{"formula": "chalcopyrite AgInSe2", "sg": "I-42d", "xc": "AM05", "average volume per atom [Å^3/atom]": 27.6, "expt.": "volume = 27.27 Å³/atom (diffraction)"}
{"formula": "Br4 Cs1 Ge1 Rb1", "sg": "I4mm", "xc": "r2SCAN", "average volume per atom [Å^3/atom]": 38.0}
{"formula": "F6 Li1 Rh1 Sr1", "sg": "P312", "xc": "r²SCAN+SOC", "average volume per atom [Å^3/atom]": 13.8}
{"formula": "SbBiTeSe2", "sg": "Cm", "xc": "r²SCAN+D3(BJ)", "average volume per atom [Å^3/atom]": 30.3}
{"formula": "CaSn2S3", "sg": "I4/mmm", "xc": "HSE06", "average volume per atom [Å^3/atom]": 24.3}
{"formula": "Cl1 P1 Sr2", "sg": "R-3m", "xc": "PBEsol", "average volume per atom [Å^3/atom]": 29.0}
{"formula": "La2 O2 Pb1 Sn1", "sg": "P4mm", "xc": "PBEsol", "average volume per atom [Å^3/atom]": 23.1}
{"formula": "Zn2AsBr", "sg": "I-42d", "xc": "optPBE-vdW", "average volume per atom [Å^3/atom]": 26.5}
{"formula": "Ge2 Ir6 Si1", "sg": "P-6", "xc": "SOGGA", "average volume per atom [Å^3/atom]": 14.3}
{"formula": "Ir1 V1", "sg": "Pm-3m", "xc": "HSEsol", "average volume per atom [Å^3/atom]": 13.8, "expt.": "Ir1 V1 (P4/mmm): volume = 14.00 Å³/atom (diffraction)"}
{"formula": "Nb1 S1 Se3 W1", "sg": "P3m1", "case": "at a pressure of 8 GPa", "xc": "optB88-vdW", "average volume per atom [Å^3/atom]": 18.8}
{"formula": "Ir1 Pt1", "sg": "R-3m", "xc": "vdW-DF3-opt1", "average volume per atom [Å^3/atom]": 14.7}
{"formula": "Co1 O7 P2 Zn1", "sg": "P1", "xc": "r2SCAN", "average volume per atom [Å^3/atom]": 10.8, "expt.": "Co1 O7 P2 Zn1 (P21/c): volume = 10.92 Å³/atom (294 K, diffraction)"}
{"formula": "Ir2 Y3 Zn1", "sg": "P4/mmm", "xc": "BLYP", "average volume per atom [Å^3/atom]": 21.7}
{"formula": "Ag2 Hg1 S1 Si1 Te3", "sg": "Cm", "xc": "HSEsol+SOC", "average volume per atom [Å^3/atom]": 28.2}
{"formula": "rock-salt indium(III) nitride", "sg": "Fm-3m", "case": "ε_[110] = +1.5%, uniaxial", "xc": "PBEsol", "average volume per atom [Å^3/atom]": 12.6, "expt.": "unstrained InN (P63mc): volume = 15.39 Å³/atom (diffraction)"}
{"formula": "Nb2SeS3", "sg": "Cm", "xc": "r²SCAN+D3(BJ)-ATM", "average volume per atom [Å^3/atom]": 20.5}
{"formula": "Ag2 Au3 In1", "sg": "P-6m2", "xc": "HISS", "average volume per atom [Å^3/atom]": 18.5}
{"formula": "ordered LiIn0.5Al0.5Se0.5S1.5", "sg": "P1", "xc": "BEEF-vdW", "average volume per atom [Å^3/atom]": 22.5}
{"formula": "Cd2 Hg1 Se1 Te2", "sg": "Imm2", "xc": "PBEsol+D3(BJ)", "average volume per atom [Å^3/atom]": 31.5}
{"formula": "Zn2Cd2SSeTe2", "sg": "Fmm2", "xc": "MACE-MPA-0 (machine-learned potential)", "average volume per atom [Å^3/atom]": 28.8}
{"formula": "Al5 Cu4 Pt1", "sg": "P4/mmm", "xc": "r²SCAN-L", "average volume per atom [Å^3/atom]": 13.4}
{"formula": "Ta7W", "sg": "Cmmm", "xc": "PBEsol", "average volume per atom [Å^3/atom]": 17.4}
{"formula": "MgLaYAl", "sg": "F-43m", "xc": "HSE06", "average volume per atom [Å^3/atom]": 26.9}
{"formula": "Hf3 In1", "sg": "Pm-3n", "xc": "LAK", "average volume per atom [Å^3/atom]": 22.7}
{"formula": "CaCd2ZnTe4", "sg": "R3m", "xc": "LDA", "average volume per atom [Å^3/atom]": 33.7}
{"formula": "ordered Mg0.5Hg0.5Te", "sg": "P3m1", "case": "at a pressure of 4 GPa", "xc": "PET-MAD-S 1.6 (machine-learned potential)", "average volume per atom [Å^3/atom]": 31.8}
{"formula": "B4 Ca1 Ti1", "sg": "P6/mmm", "xc": "r2SCAN", "average volume per atom [Å^3/atom]": 10.2}
{"formula": "InB5Sb6", "sg": "P3m1", "xc": "PET-OMAD-S (machine-learned potential)", "average volume per atom [Å^3/atom]": 20.1}
{"formula": "In5SnSb3Te", "sg": "P1", "xc": "HSE06", "average volume per atom [Å^3/atom]": 35.6}
{"formula": "moissanite-6H (silicon carbide)", "xc": "HSE06", "average volume per atom [Å^3/atom]": 10.3, "expt.": "volume = 10.36 Å³/atom (6-layer polytype, diffraction)"}
{"formula": "Al1 Mo1 Ta1 Ti1", "sg": "Cmm2", "xc": "PBEsol", "average volume per atom [Å^3/atom]": 16.1}